Simulation summary

Si3Sb4 in I-43d, #220 by PBE => B0 24 GPa
GeYInSe4 in I-4m2 by PBEsol => V/N 24.6 Å3/atom
rock-salt HfN by LDA => V/N 11.1 Å3/atom; vs experiment: volume = 11.53 Å³/atom (diffraction)
InAl2N3 in Cc, #9, -0.75% biaxial strain in the (001) plane by HSE06@PBE => calculated smallest valence-to-conduction band gap at the same k-point 3.318 eV